DFT results

* ordered RuSn0.25Ge0.75 in R3, no. 146: r2SCAN meta-GGA mean atomic volume 15 Å³ per atom
* Ba4TiTa3O12 in P4/mmm: r2SCAN meta-GGA mean atomic volume 14 Å³ per atom
* Ba8Bi10O27 in R-3, no. 148: r2SCAN meta-GGA mean atomic volume 17 Å³ per atom
* TlInSe2 in R3m: r2SCAN meta-GGA mean atomic volume 27 Å³ per atom; vs experimental value: TlInSe2 (I4/mcm): volume = 27.77 Å³/atom (diffraction)
* Tl2MgSnTe4 in I-42m, no. 121: r2SCAN+rVV10 mean atomic volume 33 Å³ per atom
* Li6Pd5As in C2/m, no. 12: r2SCAN meta-GGA mean atomic volume 14 Å³ per atom
* α-mercuric iodide: r2SCAN+rVV10 mean atomic volume 40 Å³ per atom; vs experimental value: volume = 39.46 Å³/atom (diffraction)
* Pb3Bi2Te6 in Cmcm, no. 63: r2SCAN+rVV10 mean atomic volume 34 Å³ per atom
* Nb3TcSi8 in I4/mmm, no. 139: r2SCAN meta-GGA mean atomic volume 14 Å³ per atom
* Dy4VMn3BeB15 in Pm, no. 6: r2SCAN meta-GGA mean atomic volume 10 Å³ per atom
* GaSeCl in P-3m1, no. 164: HSE06+D3 mean atomic volume 26 Å³ per atom
* Cs2NaAs3O9 in R3: r2SCAN meta-GGA mean atomic volume 19 Å³ per atom
* NbI3 (niobium triiodide) in Pmmn, no. 59: r2SCAN+rVV10 mean atomic volume 36 Å³ per atom
* CsGaSnTe4 in P4/n, no. 85: r2SCAN+rVV10 mean atomic volume 41 Å³ per atom
* V2MoC3 in P6_3/mmc, no. 194: r2SCAN meta-GGA mean atomic volume 9 Å³ per atom
* FeCo3 in Fm-3m, no. 225: r2SCAN meta-GGA mean atomic volume 11 Å³ per atom
* HfZr2N4 in Fd-3m, no. 227: r2SCAN meta-GGA mean atomic volume 13 Å³ per atom
* K2ZnSn in Cmcm, no. 63: HSE06 hybrid DFT mean atomic volume 36 Å³ per atom
* ordered Cd0.5Zn0.5CN2 in I2_12_12_1, no. 24: r2SCAN+rVV10 mean atomic volume 15 Å³ per atom
* CsCl-type ZrZn: r2SCAN meta-GGA mean atomic volume 18 Å³ per atom; vs experimental value: volume = 18.56 Å³/atom (diffraction)
* HoCoSn in Pnma, no. 62: r2SCAN meta-GGA mean atomic volume 21 Å³ per atom
* ScTiN2 in R-3m, no. 166: r2SCAN meta-GGA mean atomic volume 10 Å³ per atom
* KNaRuOsO6 in R-3: r2SCAN+rVV10 mean atomic volume 13 Å³ per atom
* ordered CaPbZr0.5Ti1.5O6 in P1, no. 1: r2SCANh mean atomic volume 12 Å³ per atom
* CdZnSb2 in Pca21: r2SCAN+rVV10 mean atomic volume 26 Å³ per atom
* MnIn in P4/mmm, no. 123: r2SCAN meta-GGA mean atomic volume 18 Å³ per atom
* Ag2ZnGeTe4 in I-4: HSE06+D3 mean atomic volume 29 Å³ per atom
* Sc2InS4 in Fd-3m, no. 227: r2SCAN meta-GGA mean atomic volume 23 Å³ per atom
* Cu3Pd2Au4Te12 in P-31m, no. 162: vdW-DF-cx mean atomic volume 23 Å³ per atom
* Y3SnB in Pm-3m, no. 221: DFT (PBEsol) mean atomic volume 24 Å³ per atom
* rhombohedral LaGaO3 in R-3c: r2SCANh mean atomic volume 12 Å³ per atom; vs experimental value: volume = 11.91 Å³/atom (diffraction)
* RbInS2 in C2/c: r2SCAN+rVV10 mean atomic volume 29 Å³ per atom; vs experimental value: volume = 29.33 Å³/atom (diffraction)